Calculated properties

Sr3P4 (Fdd2), (010) surface, 12.9 Å film | GGA-PBE | IP: 3.2 eV
trigonal ordered ZnS0.5Se0.5 (11-20) (P3m1), thickness t = 7.8 Å | LDA | conduction band minimum below the vacuum level: 3.9 eV
NaLiZrMoO6 (R3) | GGA-PBE | mean clamped-ion dielectric constant: 5.483 | long-wavelength refractive index n_∞ averaged over polarisation directions: 2.342 | optical anisotropy Δn (n_e − n_o): -0.024
hexagonal WTaTe4 (P-6m2), antimony atom occupying a tungsten lattice site, 1 out of 4 | GGA-PBE (remark: doubtful) | density of states N(E) averaged over approximately E_F ± 0.4 eV: 0.607 states/eV per atom
monoclinic ordered GeS0.5Te0.5 (010) (Cm), thickness t = 11.9 Å | HSE | IP: 5.0 eV
monoclinic ordered Zr0.5Ti0.5N (010) (C2/m), thickness t = 4.7 Å | GGA-PBEsol | density of states N(E) averaged over approximately E_F ± 0.2 eV: 0.516 states/eV per atom
BiSbSeTe2 (R3m), neutral Te interstitial, 35-atom cell, from the pure elements | PET-MAD-S 1.6+D3(BJ) (machine-learned potential) | formation energy E_f: 2.0 eV
orthorhombic SrZrAl2Ge2 (010) (Imm2), thickness t = 6.4 Å | GGA-PBE | average nearest-neighbor distance ⟨d_NN⟩: 2.661 Å | geometric slab thickness excluding atomic radii: 4.976 Å | min. internuclear distance: 2.430 Å
2H-zinc sulfide (11-20), thickness t = 5.7 Å | HSE06@PBE | theoretical direct band gap: 3.992 eV [observed: bulk ZnS (2H, P63mc): band gap 3.91 eV (2 K, gap at Gamma)]
WS2 (P63/mmc), sheet, 2 layers | PBE0@PBE | IP: 5.9 eV [observed: WS2 (R3m): ionisation energy 5.74 eV (film, 1 layer)]
cubic tin disulfide (SnS2) (Fd-3m), (001) surface, thickness t = 5.2 Å | PBE+D3 (remark: doubtful: it includes the strain energy of another functional's geometry) | surface formation energy: 0.4 J m⁻²
cubic manganese selenide (MnSe) (Fm-3m), (001) surface, thickness t = 5.2 Å | GGA-PBEsol (remark: not the ground state) | density of states N(E) averaged over approximately E_F ± 0.2 eV: 0.505 states/eV per atom | spin polarization near the Fermi level: -19.36 % | largest local spin magnetic moment μ_spin: 4.071 μ_B
chalcopyrite copper indium telluride | PET-OMat-S (machine-learned potential) | volume: 31 Å^3/atom [observed: volume 29.33 Å³/atom (diffraction)]
cubic germanium nitride (Ge3N4) (I-43d) | GGA-PBEsol | isotropic shear modulus μ (Hill approximation): 99.95 GPa | aggregate Young's modulus Y (VRH): 254.8 GPa | elastic stiffness c11: 261.1 GPa | elastic stiffness c12: 151.9 GPa | elastic stiffness c44: 149.8 GPa | Voigt-Reuss-Hill Poisson ratio ν_VRH: 0.275 [observed: Ge3N4 (Fd-3m): shear modulus 188 GPa (laser ultrasonics)]
Cd3MgZn2O6 (P31m), (10-10) surface, 5.1 Å film | r²SCAN | surface formation energy: 0.9 J m⁻²
tetragonal SrPbZrTiO6 (I-4) | GGA-PBE (remark: doubtful) | hole effective mass m_h* harmonically averaged over directions: 1.291 m0